Experiment gives MnAl (Pm-3m) a = 2.98 Å (CsCl type). Experiment gives MnAl (τ (L1_0), P4/mmm) a density of 5.2 g/cm³. Calculations on MnAl in Pm-3m with DFT-PBEsol yield a unit cell dimension a of 2.915 angstrom, a density of 5.491 g cm⁻³, an avg. NN distance rNN of 2.525 angstrom, a minimum distance from Mn to its nearest neighbors of 2.525 angstrom and a maximum first-shell bond length around manganese of 2.525 angstrom.
Calculations on Hf2N7Ti3Zr2 in R3m, no. 160 ((0001)-plane biaxial strain: +0.75%) with DFT (LDA) yield a unit cell dimension a of 3.118 angstrom, a c-axis lattice parameter of 52.45 angstrom, a density of 8.809 g cm⁻³, an avg. NN distance rNN of 2.177 angstrom, a minimum distance from Zr to its nearest neighbors of 2.238 angstrom and a maximum first-shell bond length around zirconium of 2.247 angstrom.
With DFT-PBEsol, we obtain for a sheet of Ge2SSe (+1% uniaxial strain along a shortest lattice vector) a unit cell dimension a of 3.886 angstrom, a b lattice parameter of 4.007 angstrom, an avg. NN distance rNN of 2.440 angstrom, a thickness t measured between outermost atomic centres of 2.491 angstrom, a minimum distance from Se to its nearest neighbors of 2.513 angstrom and a maximum first-shell bond length around selenium of 2.653 angstrom.
Experimentally, CdAl2S4 (tetragonal, I-4) at ambient pressure has a density of 3.04 g/cm³ (experimental). Experimentally, CdAl2S4 (thiogallate, I-4) at ambient pressure has a = 5.564, c = 10.32 Å. With DFT-PBEsol, we obtain for defect chalcopyrite cadmium thioaluminate in I-4, no. 82 (at 6 gigapascals) a unit cell dimension a of 5.299 angstrom, a c-axis lattice parameter of 9.830 angstrom, a density of 3.544 g cm⁻³, an avg. NN distance rNN of 2.261 angstrom, a minimum distance from S to its nearest neighbors of 2.226 angstrom and a maximum first-shell bond length around sulfur of 2.464 angstrom.
With DFT-PBE, we obtain for a sheet of NbWS3Se a unit cell dimension a of 3.311 angstrom, a b lattice parameter of 5.739 angstrom, an avg. NN distance rNN of 2.450 angstrom and a thickness t measured between outermost atomic centres of 3.275 angstrom.
As measured, EuNbO3 (Pm-3m) has a = 4.028 Å (cubic perovskite). Calculations on EuNbO3 in Pm-3m, no. 221 with DFT-PBEsol yield a unit cell dimension a of 4.005 angstrom, a density of 7.569 g cm⁻³ and an avg. NN distance rNN of 2.168 angstrom.
Calculations on FeMn in P4/nmm, no. 129 ((001)-plane biaxial strain: +1.5%) with DFT-PBEsol yield a unit cell dimension a of 2.807 angstrom, a c-axis lattice parameter of 5.559 angstrom, a density of 8.398 g cm⁻³, an avg. NN distance rNN of 2.402 angstrom, a minimum distance from Fe to its nearest neighbors of 2.417 angstrom and a maximum first-shell bond length around iron of 2.444 angstrom.
Calculations on Li5Mn7O12 in C2, no. 5 with PBE+U yield a unit cell dimension a of 5.308 angstrom, a b lattice parameter of 9.056 angstrom, a c-axis lattice parameter of 9.970 angstrom and a conventional unit-cell parameter β of 99.70 °.
In the lab, ClO4PSn2 (Ama2) shows a = 13.52, b = 8.673, c = 4.74 Å (diffraction, on the paper's own axes). Calculations on ClO4PSn2 in Ama2, no. 40 ((001)-plane biaxial strain: -1.6%) with DFT-PBEsol yield a unit cell dimension a of 12.87 angstrom, a b lattice parameter of 8.750 angstrom, a c-axis lattice parameter of 4.804 angstrom, a density of 4.517 g cm⁻³, an avg. NN distance rNN of 1.883 angstrom and a minimum distance from O to its nearest neighbors of 1.536 angstrom.
With DFT-PBE, we obtain for Li2O4PbTi in I-4m2, no. 119 (at 2 gigapascals) a unit cell dimension a of 4.103 angstrom, a c-axis lattice parameter of 11.85 angstrom, a density of 5.542 g cm⁻³, an avg. NN distance rNN of 2.077 angstrom, a minimum distance from Ti to its nearest neighbors of 1.965 angstrom and a maximum first-shell bond length around titanium of 2.052 angstrom.
Calculations on Mn2SeTe in P-6m2, no. 187 ((0001)-plane biaxial strain: -1.6%) with DFT-PBE yield a unit cell dimension a of 3.858 angstrom, a c-axis lattice parameter of 6.417 angstrom, a density of 6.353 g cm⁻³, an avg. NN distance rNN of 2.712 angstrom, a minimum distance from Mn to its nearest neighbors of 2.677 angstrom and a maximum first-shell bond length around manganese of 2.971 angstrom.
In the lab, NbSn2 (Fddd) shows a = 5.626, b = 9.874, c = 19.116 Å (diffraction, on the paper's own axes). In the lab, unstrained NbSn2 (Fddd) shows a density of 8.08 g/cm³. With DFT (LDA), we obtain for NbSn2 in Fddd, no. 70 (uniaxial strain ∥ [010]: +1%) a unit cell dimension a of 5.581 angstrom, a b lattice parameter of 9.829 angstrom, a c-axis lattice parameter of 18.85 angstrom, a density of 8.486 g cm⁻³, an avg. NN distance rNN of 2.854 angstrom and a minimum distance from Nb to its nearest neighbors of 2.826 angstrom.
As measured, Na3VO4 (cubic) has a density of 2.722 g/cm³. Calculations on sodium orthovanadate in I-42m, no. 121 with DFT-PBE yield a unit cell dimension a of 5.056 angstrom, a c-axis lattice parameter of 9.596 angstrom, a density of 2.490 g cm⁻³ and an avg. NN distance rNN of 1.955 angstrom.
In the lab, YTaO4 (M' monoclinic, P2/c) shows a density of 7.55 g/cm³ (lightly doped phosphor). In the lab, YTaO4 (P2/c) shows a = 5.108 Å (powder XRD, on the paper's own axes). With DFT-PBEsol, we obtain for M'-type yttrium tantalate ((100)-plane biaxial strain: +3%) a unit cell dimension a of 5.003 angstrom, a b lattice parameter of 5.585 angstrom, a c-axis lattice parameter of 5.445 angstrom, a density of 7.340 g cm⁻³, an avg. NN distance rNN of 1.987 angstrom and a minimum distance from O to its nearest neighbors of 1.879 angstrom.
As measured, FeSi2Tb2 (C2/m) has a = 10.566, b = 4.152, c = 10.015 Å (X-ray diffraction, on the paper's own axes). With DFT-PBE, we obtain for FeSi2Tb2 in C2/m, no. 12 a unit cell dimension a of 10.59 angstrom, a b lattice parameter of 4.143 angstrom, a c-axis lattice parameter of 10.02 angstrom and a conventional unit-cell parameter β of 119.6 °.
Calculations on O10Ta3V in Pm, no. 6 (uniaxial strain ∥ [010]: -1%) with DFT-PBE yield a unit cell dimension a of 3.932 angstrom, a b lattice parameter of 3.779 angstrom, a c-axis lattice parameter of 12.89 angstrom, a density of 6.536 g cm⁻³, an avg. NN distance rNN of 1.853 angstrom and a minimum distance from O to its nearest neighbors of 1.608 angstrom.
Calculations on GeN2OSi in Cm, no. 8 (uniaxial strain ∥ [010]: +3%) with DFT-PBE yield a unit cell dimension a of 5.615 angstrom, a b lattice parameter of 9.442 angstrom, a c-axis lattice parameter of 5.014 angstrom, a density of 3.617 g cm⁻³, an avg. NN distance rNN of 1.730 angstrom and a minimum distance from Si to its nearest neighbors of 1.662 angstrom.
With DFT-PBEsol, we obtain for Al2Ga2InP5 in R3m, no. 160 ((11-20)-plane biaxial strain: +3%) a unit cell dimension a of 3.986 angstrom, a c-axis lattice parameter of 49.52 angstrom, a density of 3.467 g cm⁻³, an avg. NN distance rNN of 2.411 angstrom, a minimum distance from P to its nearest neighbors of 2.399 angstrom and a maximum first-shell bond length around phosphorus of 2.595 angstrom.
Calculations on Ge3Pd3TaTi2 in Amm2, no. 38 ((100)-plane biaxial strain: +1.5%) with DFT (r2SCAN) yield a unit cell dimension a of 3.700 angstrom, a b lattice parameter of 11.51 angstrom, a c-axis lattice parameter of 6.690 angstrom, a density of 9.486 g cm⁻³, an avg. NN distance rNN of 2.570 angstrom and a minimum distance from Pd to its nearest neighbors of 2.472 angstrom.
Calculations on a sheet of GeS2 with DFT-PBEsol yield a unit cell dimension a of 3.461 angstrom, an avg. NN distance rNN of 2.242 angstrom, a thickness t measured between outermost atomic centres of 2.852 angstrom, a minimum distance from S to its nearest neighbors of 2.242 angstrom and a maximum first-shell bond length around sulfur of 2.242 angstrom.
With rev-vdW-DF2, we obtain for Ge2Sc2Te5 in P-3m1, no. 164 (uniaxial strain ∥ [1-100]: -1%) a unit cell dimension a of 4.140 angstrom, a c-axis lattice parameter of 17.10 angstrom, a density of 5.676 g cm⁻³, an avg. NN distance rNN of 2.909 angstrom, a minimum distance from Te to its nearest neighbors of 2.837 angstrom and a maximum first-shell bond length around tellurium of 3.066 angstrom.
With DFT-PBEsol, we obtain for GeSb2Se4 in I-4m2, no. 119 (at 2 gigapascals) a unit cell dimension a of 5.594 angstrom, a c-axis lattice parameter of 11.00 angstrom, a density of 6.097 g cm⁻³, an avg. NN distance rNN of 2.757 angstrom, a minimum distance from Sb to its nearest neighbors of 2.797 angstrom and a maximum first-shell bond length around antimony of 2.849 angstrom.
With PBE+U, we obtain for NiO7Si2Sr2 in P-421m, no. 113 a unit cell dimension a of 8.096 angstrom and a c-axis lattice parameter of 5.205 angstrom.
Calculations on Ta2Nb3N5 in R-3m with DFT (r2SCAN) yield a unit cell dimension a of 3.119 angstrom, a c-axis lattice parameter of 38.22 angstrom, a density of 10.99 g cm⁻³ and an avg. NN distance rNN of 2.192 angstrom.